How well do first-principles methods describe Fe2MnAl (Fm-3m)?

Net moment: lab: 0.395 μB (saturation moment per atom, L2_1); 0.3425 μB (saturation moment per atom, 2 K, spontaneous magnetization); 0.295 μB (saturation moment per atom, spontaneous magnetisation); 0.33 μB (saturation moment per atom, spontaneous magnetisation) | calculated: r²SCAN 1.91 μB/atom